formula	space group	system	theory	remark	result	experimental value
LiPd2Sn(110)	Fm-3m	film thickness 8.9 Å	r2SCAN+rVV10	-	density of states within about 0.2 eV of the Fermi energy 0.378 states/eV per atom	-
TaWSe4	C2/m	sheet, 1 layer	LDA	-	density of states within about 0.2 eV of the Fermi energy 0.555 states/eV per atom	-
rocksalt hafnium(III) nitride(001)	-	film thickness 13.6 Å	revPBE	-	density of states within about 0.2 eV of the Fermi energy 0.259 states/eV per atom	-
HfVSi4(010)	Amm2	film thickness 3.6 Å	vdW-DF-C09	-	density of states within about 0.2 eV of the Fermi energy 1.253 states/eV per atom	-
β-iron monoboride	-	-	PBE	-	density of states within about 0.2 eV of the Fermi energy 0.797 states/eV per atom; spin polarization around the Fermi energy -69.97 %; largest single-site spin moment (m_max) 1.258 μ_B	ordered moment = 1.1 μB (for Fe, 4 K, magnetisation)
Sn4Ge3(001)	C2/m	film thickness 6.2 Å	r2SCAN	doubtful	density of states within about 0.2 eV of the Fermi energy 0.285 states/eV per atom	-
MoTe2	P21/m	sheet, 2 layers	LDA	-	density of states within about 0.2 eV of the Fermi energy 0.324 states/eV per atom	-
NbWS3Se	Cm	sheet, 1 layer	r2SCAN+D3(BJ)	-	density of states within about 0.2 eV of the Fermi energy 0.388 states/eV per atom	-
MoOS(100)	Cmmm	film thickness 6.9 Å	PBE	-	density of states within about 0.2 eV of the Fermi energy 0.577 states/eV per atom	-
C11b Cr2Al(110)	-	film thickness 6.2 Å	PBEsol	doubtful	density of states within about 0.2 eV of the Fermi energy 0.833 states/eV per atom	-
ordered PtGe0.5Si0.5(001)	P21/c	film thickness 11.0 Å	PBEsol	-	density of states within about 0.2 eV of the Fermi energy 0.351 states/eV per atom	-
ordered PdGe0.5Si0.5(100)	Pmn21	film thickness 6.9 Å	revPBE	-	density of states within about 0.2 eV of the Fermi energy 0.360 states/eV per atom	-
AuIn	-	(110) surface slab, thickness ≈ 8 Å, Cu substituted for the outermost Au	PBE	doubtful	density of states within about 0.2 eV of the Fermi energy 0.385 states/eV per atom	-
beta-cobalt monoaluminide(110)	-	film thickness 10.1 Å	PBE	-	density of states within about 0.2 eV of the Fermi energy 0.602 states/eV per atom	-
TaNbAsP(010)	Imm2	film thickness 5.1 Å	PBE	-	density of states within about 0.2 eV of the Fermi energy 0.921 states/eV per atom	-
Al	-	(0001) film, about 12 Å thick, with In for the outermost Al	PBE	-	density of states within about 0.2 eV of the Fermi energy 0.472 states/eV per atom	-
Fe2CoPd(110)	P4/mmm	film thickness 3.9 Å	PBE	-	density of states within about 0.2 eV of the Fermi energy 0.912 states/eV per atom; largest single-site spin moment (m_max) 2.945 μ_B	-
AgCuAl2(110)	P4mm	film thickness 4.0 Å	LDA	-	density of states within about 0.2 eV of the Fermi energy 0.386 states/eV per atom	-
MnSn2 (manganese distannide)	I4/mcm	-	PBE	-	density of states within about 0.2 eV of the Fermi energy 0.493 states/eV per atom; spin polarization around the Fermi energy -27.08 %; largest single-site spin moment (m_max) 2.619 μ_B	ordered moment = 2.33 μB (for Mn)
In2AlP3(10-10)	P-3m1	film thickness 13.0 Å	PBE	-	density of states within about 0.2 eV of the Fermi energy 0.259 states/eV per atom	-
layered LiTiO2	-	-	LDA	-	density of states within about 0.2 eV of the Fermi energy 0.395 states/eV per atom; ⟨v_F⟩ 3.872 10⁵ m/s	-
TiNbO4	Pnc2	(010) surface, 4.7 Å film	PBEsol	-	density of states within about 0.2 eV of the Fermi energy 0.561 states/eV per atom; largest single-site spin moment (m_max) 0.001 μ_B	-
Hf2Al3(100)	Fdd2	film thickness 7.1 Å	PBEsol	-	density of states within about 0.2 eV of the Fermi energy 0.839 states/eV per atom	-
TaTiSi2	-	(100) surface slab, approximately 10 Å thick, indexed in the ordered unit cell, with W on the outermost Ti sites	r2SCAN	doubtful	density of states within about 0.2 eV of the Fermi energy 0.594 states/eV per atom	-
HfZr2N3(110)	I4/mmm	film thickness 6.8 Å	PBEsol	-	density of states within about 0.2 eV of the Fermi energy 0.334 states/eV per atom	-
RuNi2Si6	Immm	(001) surface, 5.8 Å film	PBE	-	density of states within about 0.2 eV of the Fermi energy 0.522 states/eV per atom	-
Ta2VC3	P-3m1	-	PBE	-	density of states within about 0.2 eV of the Fermi energy 0.408 states/eV per atom; G_H 205.8 GPa; polycrystalline Young's modulus (Hill) 505.8 GPa; single-crystal elastic constant C11 575.6 GPa; single-crystal elastic constant C12 156.8 GPa; single-crystal elastic constant C13 200.3 GPa	-
Li4Cu2AgAl	R-3m	-	PBEsol	-	density of states within about 0.2 eV of the Fermi energy 0.350 states/eV per atom	-
InBi (indium monobismuthide)	P4/nmm	-	MS2	-	density of states within about 0.2 eV of the Fermi energy 0.276 states/eV per atom; ⟨v_F⟩ 6.575 10⁵ m/s	-
MoGeO4(010)	Cmmm	film thickness 10.1 Å	PBE	not the ground state; doubtful	density of states within about 0.2 eV of the Fermi energy 0.345 states/eV per atom; spin polarization around the Fermi energy 58.09 %	-
ZrTa2C3(010)	Immm	film thickness 4.6 Å	r2SCAN	-	density of states within about 0.2 eV of the Fermi energy 0.349 states/eV per atom	-
Ca6AuMg	C2/m	-	PBEsol	-	density of states within about 0.2 eV of the Fermi energy 1.147 states/eV per atom	-